Calculated properties

Formula & Space group & Case & observed & Method & Remark & Result \\
\hline
Sc₂O₂Se & I4/mmm & - & - & MACE-MPA-0 (machine-learned potential) & - & shear modulus (Hill average) 30.00 GPa; Young's modulus (Hill average) 80.54 GPa; elastic constant C11 213.3 GPa; elastic constant C12 47.03 GPa; elastic constant C13 29.46 GPa; elastic constant C33 144.8 GPa \\
GeSi₂N₄ & R3m & - & - & TPSS & - & volume 9 Å³ per atom \\
Na₂NiO₂ & I4/mmm & - & - & AM05 & - & net magnetic moment 0.4 μB per atom \\
BaCa₇Zn₄S₁₂ & Pm & - & - & GGA-PBEsol & - & formation energy -1.7 eV per atom \\
perovskite potassium zinc trifluoride & - & +2% uniaxial strain along [001] & - & GGA-PBE & - & mean electron effective mass 0.45 electron masses \\
SnSi4C5 & R3m & +1.2% biaxial strain in the (10-10) plane & - & LDA & - & volume 11 Å³ per atom \\
K2TaSbO6 & P4/mmm & - & - & LDA & doubtful & hole mass (harmonic mean over directions) 1.248 m_e \\
α-PbF2 & Pnma & - & volume = 16.01 Å³/atom (diffraction) & MACE-MPA-0 (machine-learned potential) & - & volume 17 Å³ per atom \\
K₂NaInAs₂ & Ibam & - & volume = 29.26 Å³/atom (diffraction) & GGA-PBE & - & volume 30 Å³ per atom \\
GaAlAsSb & P3m1 & - & - & GGA-PBE & - & lowest optical phonon at the zone centre (negative if imaginary) 50.50 cm⁻¹ \\
Al₂NP & Ima2 & - & - & AM05 & - & theoretical band gap 0.0 eV \\
Hf₃Zr₂C₅ & R3̄m & +5.4% shear strain between [0001] and [1-100] & - & GGA-PBEsol & - & density of states within about 0.2 eV of the Fermi level 0.141 states/eV per atom; energy relative to the unstrained cell 22.56 meV/atom; shear stress 10.97 GPa \\
Cs₂O (dicesium oxide) & R3̄m & -3% biaxial strain in the (0001) plane, other dimensions held & unstrained Cs2O (R-3m): smallest direct gap = 2.2 eV (powder, 4.2 K, optical absorption) & LDA & doubtful: it relaxed to a cell whose proportions differ from the given one's by over 8% & theoretical smallest direct gap 2.333 eV \\
NaI & Fm-3m & - & - & GGA-PBEsol & - & hole mass (harmonic mean over directions) 0.730 m_e \\
Zr2CN & C2/m & - & - & GGA-PBE & - & lattice constant a 10.92 Å; lattice constant b 3.293 Å; lattice constant c 5.699 Å; density 6.862 g/cm³; mean distance to the nearest neighbour 2.312 Å; β of the conventional cell 100.0 ° \\
TbNiGe & Pnma & - & - & GGA-PBE & - & formation energy -0.8 eV per atom \\
AgAlSSe & Cc & - & - & PET-MAD-S 1.6+D3(BJ) (machine-learned potential) & - & formation energy -0.8 eV per atom \\
sylvanite (AuAgTe₄) & - & +0.75% uniaxial strain along [010] & - & PET-OMAD-S+D3(BJ) (machine-learned potential) & doubtful: it relaxed to a cell whose proportions differ from the given one's by over 8% & energy relative to the unstrained cell 0.168 meV/atom; uniaxial stress, positive in tension 0.303 GPa \\
LiHNb₂O₆ & R3 & at 1.5 GPa & - & WC & - & hole mass (harmonic mean over directions) 1.666 m_e \\
cubic Ag2O & Pn-3m & +1.6% biaxial strain in the (110) plane & unstrained Ag2O (Pn-3m): highest zone-centre phonon = 540 cm⁻¹ (powder, 300 K, far-infrared absorption) & GGA-PBEsol & without LO-TO splitting & highest zone-center phonon frequency 571 cm⁻¹ \\
HfSi3C2Ge2 & P3m1 & - & - & LDA & - & density of states within about 0.2 eV of the Fermi level 0.347 states/eV per atom \\
SnWS₃Se & Ima2 & - & - & SevenNet-0 (machine-learned potential) & - & volume 24 Å³ per atom \\
CsPbIClBr & Pmmm & +1.5% shear strain between [010] and [100] & - & GGA-PBE & - & mean electron effective mass 0.20 electron masses \\
YNi₅ & P6/mmm & - & - & GGA-PBEsol & - & density of states within about 0.2 eV of the Fermi level 0.999 states/eV per atom; spin polarisation near the Fermi level -24.73 %; largest spin moment on one atom 0.371 μB \\